Calculated properties

We ran ωB97M-V//ωB97X-D3(BJ) on the gas-phase reaction e + TaCl₅(C₂H₄) → C₂H₄⁺ + TaCl₅ + 2e (remark: not checked against measurements) and found that its thermodynamic energy threshold E_thr at 0 K is 10.55 eV.
When a Zn atom (bonded to 4 O; 3.89 Å from the defect) at interstitial H (charge +1; as a hydroxyl; nearest metals In at 2.3 Å, Zn at 2.5 Å, In at 2.6 Å, Zn at 3.0 Å and In at 3.1 Å) in a-InGaZnO (In:Ga:Zn = 2:1:3) is calculated with r2SCAN (remark: such values missed their lab check; a learned potential made the glass), the nuclear quadrupole coupling constant C_Q of ⁶⁷Zn is -23.8 MHz and the asymmetry ηQ of the quadrupole coupling tensor is 0.67.
We ran ωB97M-V/C-PCM//B3LYP-D4 on the H₃PO₄-aided breaking of the Si-F bond of Si(OH)₃-F by H2O under aqueous conditions (3 extra explicit H2O, [etchant] = 1 M, associative pathway) (remark: this method missed its lab check) and found that its G_rel of the reactant complex (RC) at 25 °C, with the infinitely separated reactants set to zero is 9.7 kJ mol⁻¹, its first transition-state free energy referenced to the reactants at infinite separation (silicon–oxygen bond formation, 25 °C) is 59.9 kJ mol⁻¹, its free-energy difference at 25 °C (first intermediate, an adduct, minus separated reactants) is 52.4 kJ mol⁻¹, its relative Gibbs energy of the adduct INT2 (25 °C, separated reactants as zero) is 62.4 kJ mol⁻¹, its ΔG(TS3, Si–F cleavage + H transfer) vs. separated reactants at 25 °C is 79.7 kJ mol⁻¹ and its ΔG(separated reactants → product complex) at 25 °C is 58.0 kJ mol⁻¹.
When an O vacancy holding one H (charge 0; as H on metal; the missing O was bonded to 1 Ga and 2 Zn; nearest metals Ga at 1.7 Å, Zn at 1.8 Å, Zn at 2.2 Å, Zn at 2.6 Å and Ga at 3.2 Å) in a-InGaZnO (In:Ga:Zn = 1:3:6) is calculated with LAK on r2SCAN geometries (remark: not checked against measurements; a learned potential made the glass; this form is never the stable one in HSE06), the standard deviation of the complete electron paramagnetic resonance line shape from hyperfine coupling to indium, gallium and hydrogen nuclei is 96.3 mT, the RMS field spread σB of the whole In, Ga and H EPR hyperfine pattern about its center of gravity (largest single-nucleus contribution excluded) is 10.2 mT and the fractional spin participation ratio in a supercell of approximately 150 atoms is 0.042.
When Al₂O₃/GaN(0001) interface with a nearby nitrogen vacancy (interface 1: Ga-polar GaN(0001) against Al₂O₃, site 1.5 Å into GaN with 4 Ga neighbours) is calculated with TASK (remark: one site in one model; the defect moves or rebonds away from this site; includes a wider rearrangement of the stack; not converged with the cell's size; the same calculation in HSE06 missed its lab check), the effective correlation energy U_eff at charge state +2 is -0.82 eV.
We ran rev-vdW-DF2 on r2SCAN+rVV10 geometries on the reaction Si-O + HF → Si-F + H-O of one molecule with one Si-O bond in SiO₂ in a low-density amorphous state (for one representative 1.62 Å Si–O bond, attacked Si coordinated by 4 O, leaving O by 2 Si, Si–O–Si angle 125°) (remark: barely checked against measurements; the glass is a bond-switching model; probably about 0.2 eV too low, to judge by coupled cluster on molecules; the attacked bond doesn't fully break) and found that its energy of the activated complex relative to the free gas and the bare glass is 0.92 eV and its activation barrier ΔE‡ referenced to the molecule's most stable precursor state at the bond is 0.97 eV.
We ran r2SCAN + spin-orbit coupling on LuAuGe (P6₃mc, hexagonal) (after r2SCAN structural relaxation) and found that its Sharvin conductance per unit area through the (0001) plane is 0.0417 ×10¹⁵ S/m², its Sharvin conductance per unit area through the (101̄0) plane is 0.0602 ×10¹⁵ S/m², its Sharvin conductance per unit area through the (112̄0) plane is 0.0620 ×10¹⁵ S/m² and its Sharvin conductance per unit area through the (101̄1) plane is 0.0576 ×10¹⁵ S/m².
We ran r2SCAN on orthorhombic OsB2 (Pmmn) (axes a < c < b) and found that its a-axis length is 2.876 Å, its b-axis lattice constant is 4.683 Å and its unit-cell parameter c is 4.074 Å. Experimentally, it has a = 4.684, b = 2.871, c = 4.075 Å (on the paper's own axes).
When H_i in amorphous In₂O₃ (180-atom supercell, sample 6, EF at the CBM, referenced to ½H₂) is calculated with HSE06 (relaxed in HSE06) (remark: a learned potential made the glass; the activation energy is too high, to judge by measurements), the formation plus migration energy for long-range diffusion, from the lowest-energy site, charge state +1 is -0.25 eV.
We ran r2SCAN on H at a (112̄3)[11̄00] STGB in hcp Ru (1.21 solutes per nm² of boundary) (remark: this method missed its lab check) and found that its segregation energy at the most favorable segregation site, referenced to the lowest-energy bulk Ru site (negative means segregation is favorable) is -0.21 eV.
When HNMe2 adsorbed on Si(100)-(2×1), with one OH and one H on each dimer, and every OH on the same side of the row (coverage 0.85 per nm², intact) is calculated with r2SCAN+rVV10, the shortest hydrogen bond donated by surface O-H groups, H···N distance is 1.55 Å.
We ran ωB97X-D3(BJ) on the SiCl₃I···AlClI₂ product complex formed by gas-phase ligand exchange between SiCl₄ and AlI₃ (singlet state) and found that its entropy difference ΔS vs. free reactants (298 K, 1 bar) is -145.6 J/(mol K) and its Hirshfeld partial charge summed over the first reactant's atoms is -0.07 e.